Simulation summary

Ga2Al2PAs3 in Pmm2 by DFT-PBEsol => E_f -0.39 eV/atom
MnSbS2Br in C2/m, Cr substituting for Mn (next to 4 Br and 2 S), 25% Cr by revTPSS => M_tot per cell 19 μB, largest local magnetic moment (spin contribution) 4.461 μB
Cu3Au-type HfRh3 by PET-OMAD-S (machine-learned potential) => average volume per atom 14.7 Å³/atom; vs measured: volume 14.96 Å³/atom (diffraction)
Mg2Cd4S5Te in #8 by DFT-r2SCAN => E_f -0.98 eV/atom
Zr3SiN in #63, (100) surface, d_slab = 5.1 Å by HSEsol => theoretical band gap 0.00 eV
IrN2 in P21/c, (001) surface, 4.6 Å film by DFT (LDA) (remark: doubtful: it includes the strain energy of another functional's geometry) => specific surface energy 1.46 J/m²
CaRh2GeP in I4mm, neutral Ca vacancy, 25-atom cell, from the pure elements by LAK (remark: doubtful: it includes the strain energy of another functional's geometry) => defect formation enthalpy ΔH_f 2.13 eV
ZrIn2, (001)-cut slab, approximately 14 Å thick, with Sn on the outermost In sites by DFT-PBEsol => work function Φ 3.91 eV
Bi5SbS4Te5 in Cm, Ge substituting for Bi (site 2 of 5), 20% Ge by optB86b-vdW => theoretical occupied-unoccupied gap 0.000 eV
Al8P5BiAs2 in Pm by MACE-MPA-0 (machine-learned potential) => Hill shear modulus 36.12 GPa, E_VRH 94.84 GPa, maximum zone-centre phonon frequency ω_max of the modelled cell 433.6 cm-1, ΔE_mix vs. Pm Al8P5As3 and Pm Al8P5Bi3 11.68 meV atom⁻¹, isotropic Poisson ratio (VRH) 0.313, aggregate compressional wave velocity V_P 6.271 km/s
Ag2In in #141, (101) surface, d_slab = 8.2 Å by DFT-HSE06 (remark: doubtful) => mean density of states in a window of roughly ±0.2 eV centred on E_F 0.330 states/eV per atom
CoVO4 in C2/m, (100) surface, 5.5 Å film by r²SCAN+rVV10 => E_vac − E_VBM 7.71 eV